MACE-MPA-0 (machine-learned potential) predicts that Ga4AlIn3Sb8 (space group R3m) has an energy of formation of -0.14 eV/atom.
LDA gives tetragonal HfO6Sr2Zr (space group I4/m, tetragonal) ((001) biaxial strain, ε = -1%) (remark: doubtful) a hole mass (harmonic mean over directions) of 2.442 m_e.
r2SCAN gives Ni2GeO4 (space group Fd-3m) (+1.5% biaxial strain in the (001) plane) (remark: doubtful) a mean electron mass of 0.35 m_e.
PBE+U predicts that Tb2CrMnO6 (space group P21/c) has an energy of formation of -3.11 eV/atom.
HSE06@PBE gives tetragonal Ca2F8PbSn (space group P4mm, tetragonal) a calculated band gap of 4.19 eV.
r2SCAN gives AgAl (space group P4/mmm) a density of states within about 0.2 eV of the Fermi level of 0.347 states/eV per atom and a mean Fermi velocity of 9.260 10⁵ m/s.
r2SCAN predicts that tetragonal AuCr2 (space group I4/mmm, tetragonal) (remark: doubtful) has an energy of formation of 0.51 eV/atom.
r2SCAN predicts that cubic AlCsO2 (space group Fd-3m, cubic) has a volume of 16.8 Å³/atom. Experiment gives AlCsO2 (Fd-3m) a volume of 16.60 Å³/atom (diffraction).
PBEsol gives monoclinic NaNiS2 (space group C2/c, monoclinic) a mean distance from the S site to its 2 nearest neighbours of 2.173 Å.
PBE+U gives monoclinic CrNaO2 (space group C2/m, monoclinic) ((001) biaxial strain, ε = +1.5%) a largest spin moment on one atom of 2.820 μB.
HSE06@PBE gives rhombohedral Hf3N8Sn3 (space group R-3m, rhombohedral) ((11-20) biaxial strain, ε = -1%) a calculated smallest direct gap of 1.383 eV.
rSCAN predicts that a two-dimensional structure of GaTe (uniaxial Δa/a0 = +1.5% at fixed transverse dimensions, with a the shortest lattice vector) has an electron affinity of 3.86 eV.
PBE+D3(BJ) predicts that hexagonal MoSe4W (space group P-6m2, hexagonal) (+1.5% biaxial (0001) strain at constant perpendicular cell length) (remark: doubtful) has a static permittivity of 14.0.
LDA gives monoclinic IrO4Ta (space group P2_1/c, monoclinic) a volume of 9.9 Å³/atom.
PBE gives GaSc3N4 (space group I4/mmm) a density of 4.828 g/cm³, a mean distance to the nearest neighbour of 2.222 Å, a lattice constant a of 4.482 Å and a lattice constant c of 17.84 Å.
PET-OMat-S (machine-learned potential) predicts that orthorhombic FePt2Re (space group Pmmm, orthorhombic) (remark: not the ground state) has a shear modulus (Hill average) of 113.9 GPa, a Young's modulus (Hill average) of 295.2 GPa and a highest zone-centre vibration of the computed cell of 214.6 cm⁻¹.